DFT results

Zr3Mo5 [#229] | PBEsol | calculated band gap 0.00 eV
Fe7Ni [#10] | HSE06 | calculated band gap 0.00 eV
ZnHg4SeTe4 [#44] | MS1 (remark: doubtful: it includes the strain energy of another functional's geometry) | E_f -0.26 eV/atom
SrCaO2 [#166], biaxially strained by +1% in the (0001) plane | r²SCAN | calculated E_g^dir 4.096 eV
Ta8Co [#139] | SevenNet-l3i5 (machine-learned potential) | bulk modulus B 205 GPa
HfZrVSe6 [R3] | HSE06+D3(BJ) | calculated band gap 0.00 eV
iron(II) telluride [#194] | rSCAN | average volume per atom 19.8 Å³/atom; vs lab value: volume = 17.67 Å³/atom (diffraction)
W8SiC3 [#166] | SevenNet-l3i5 (machine-learned potential) | average volume per atom 13.5 Å³/atom
CrW3C2N2 [#156] | HSE06 | average volume per atom 9.6 Å³/atom
MgCd2Zn3Te6 [#8], biaxially strained by -2.25% in the (010) plane | evGW0@r²SCAN | calculated E_g^dir 2.164 eV
zinc selenide, +3.6% shear, axes [110] and [001] | DD-r²SCANH | calculated E_g^dir 2.481 eV; vs lab value: unstrained ZnSe (F-43m): band gap = 2.69 eV (direct)
Fe7Ge [#139] | PBEsol | net spin moment 1.92 Bohr magnetons per atom
Pt4Cd3Al [#139] | optB86b-vdW | average volume per atom 16.5 Å³/atom
Ti2WRuN4 [P-6m2] | WC (remark: doubtful: it includes the strain energy of another functional's geometry) | E_f -0.81 eV/atom
MnFeSi2 [#225] | PET-OMat-S (machine-learned potential) | bulk modulus B 222 GPa
Zr2TiSn2Se10 [#156], under uniaxial strain of -1.6% in the [1-100] direction | PET-MAD-S 1.6+D3(BJ) (machine-learned potential) | strain energy 2.031 meV/atom | axial stress under uniaxial loading (tensile positive) -1.663 GPa